Calculated properties

| crystal | symmetry | case | theory | remark | volume [Å^3/atom] | measured |
|---|---|---|---|---|---|---|
| SnGe5Se12 | C2 | -1% uniaxial strain along [100] | DFT (r2SCAN) | - | 31 | - |
| Mg2YAsO6 | #146 | R3 order with 46% unlike pairs | DFT (r2SCAN) | - | 10 | - |
| ZrTiPd2 | P4/mmm | -1% biaxial strain in the (001) plane | DFT (r2SCAN) | - | 17 | - |
| Cs2NaIrCl6 | #225 | - | hybrid DFT (HSE06) | - | 28 | - |
| In2CN2O2 | #194 | - | hybrid DFT (HSE06) | - | 12 | - |
| Cr3Ir | #223 | at 10 GPa | PET-OMAD-S (machine-learned potential) | - | 12 | Cr3Ir (Pm-3n) at ambient pressure: volume = 12.85 Å³/atom (diffraction) |
| AuZnI3 | C2/m | - | rev-vdW-DF2 | doubtful: the cell's symmetry or starting geometry may have kept it from a lower structure | 35 | - |
| Ir6Pt | #12 | - | GFN1-xTB (tight binding) | - | 16 | - |
| KNiO6I | #149 | -1.2% uniaxial strain along [0001] | DFT (r2SCAN) | - | 14 | - |
| Li2TlAsS4 | #121 | +1.5% biaxial strain in the (100) plane | DFT (LDA) | - | 21 | - |
| gray As | #166 | +2.4% biaxial strain in the (0001) plane | PBEsol+D3(BJ) | - | 20 | unstrained As (R-3m): volume = 21.52 Å³/atom (299 K, diffraction) |
| Lu3ScSb4 | #221 | - | DFT (r2SCAN) | - | 27 | - |
| TiW2AlC2 | P63/mmc | +1.5% biaxial strain in the (0001) plane | SevenNet-l3i5 (machine-learned potential) | - | 13 | - |
| Pb7Si | #115 | - | TM | - | 38 | - |
| C8H20AsLiO4 | #15 | at 9 GPa | r²SCAN+D3(BJ) | - | 6 | - |
| MgCoNi3O8 | #166 | -3% biaxial strain in the (11-20) plane | DFT (r2SCAN) | - | 10 | - |
| CuCN2 | R-3m | - | TM | - | 10 | CuCN2 (Cmcm): volume = 10.86 Å³/atom (diffraction) |
| Ce2GaAl4Si | Amm2 | - | SevenNet-l3i5 (machine-learned potential) | doubtful: it relaxed to a cell whose proportions differ from the given one's by over 8% | 20 | - |
| tetragonal SrZrO3 | I4/mcm | - | MACE-MPA-0 (machine-learned potential) | - | 14 | SrZrO3 (Pnma): volume = 13.79 Å³/atom (diffraction) |
| TiNiCo2 | #123 | at 2.5 GPa | DFT-PBEsol | - | 11 | - |
| TiFeCoIn | #216 | - | DFT (LDA) | - | 13 | - |
| AgAuSiSSe2 | #4 | - | hybrid DFT (HSE06) | doubtful: the cells may differ in a second way, such as a distortion that only some of them made, so their differences needn't come from the stated change | 28 | - |
| MoSSe | #8 | - | GFN1-xTB (tight binding) | doubtful: it relaxed to a cell whose proportions differ from the given one's by over 8% | 19 | - |
| In2Al5P3As4 | #160 | at 4 GPa | GFN1-xTB (tight binding) | - | 22 | - |
| C6H16O14 | #2 | -1.5% biaxial strain in the (001) plane | rVV10 | - | 7 | unstrained C6H16O14 (P-1): volume = 7.50 Å³/atom (295 K, diffraction) |
| HfZr3Sb2P2 | #156 | -1% biaxial strain in the (10-10) plane | DFT (r2SCAN) | - | 21 | - |
| Ag | Fm-3m | - | DFT (LDA) | - | 16 | volume = 16.87 Å³/atom (diffraction) |
| Pb2ZrTiN4 | #99 | - | PET-MAD-S 1.6 (machine-learned potential) | - | 15 | - |
| Mn3FeAl4 | #123 | - | DFT (LDA) | - | 12 | - |
| C6H8I4Hg2N2 | #2 | - | r²SCAN+D3(BJ) | - | 18 | - |
| fergusonite LuTaO4 | #15 | +0.5% biaxial strain in the (001) plane | PET-OMat-S (machine-learned potential) | - | 12 | unstrained LuTaO4 (P2/c): volume = 11.92 Å³/atom (diffraction) |
| MgHf2N | #166 | started as R-3m | DFT (r2SCAN) | - | 17 | - |